Computed values

Calculations on Ge2 La2 Se1 (R-3m) (cell parameters taken from La2Ge2Te) with r²SCAN yield a lowest q = 0 optical phonon frequency ν_opt (minus sign if imaginary) of 70.24 cm^-1. With r²SCAN, we obtain for Re1 V1 (Pm-3m) a mean atomic volume of 14 Å3/atom. Calculations on Mg1 O3 P1 (R-3) with TASK yield a hole effective mass mh* harmonically averaged over directions of 2.752 m0. In the lab, NaYF4 (alloy, P-6) shows a formation enthalpy of -2311 kJ/mol (298 K, oxide melt solution calorimetry). Calculations on NaYF4 (P4/mmm) with GGA-PBEsol yield an E_f of -3.7 eV/atom. Calculations on LaAuZn2Ge (Imm2) with PET-OMat-S (machine-learned potential) yield a bulk elastic modulus of 80 GPa. Experimentally, Cu1 Te2 Tl1 (phase not stated) has a formation enthalpy of -72.6 kJ/mol, or -0.188 eV/atom (298 K, EMF). Calculations on Cu1 Te2 Tl1 (I-42d) with HSE yield an E_f of -0.2 eV/atom. Experimentally, unstrained AuSn (P63/mmc) has a volume of 22.35 Å³/atom (diffraction). With PET-OMat-S (machine-learned potential), we obtain for NiAs-type AuSn (-2.4% isotropic strain within the (0001) plane) a mean atomic volume of 23 Å3/atom. Calculations on Mo1 Na2 O2 Te2 (C2/c) with r²SCAN yield an E_f of -1.3 eV/atom.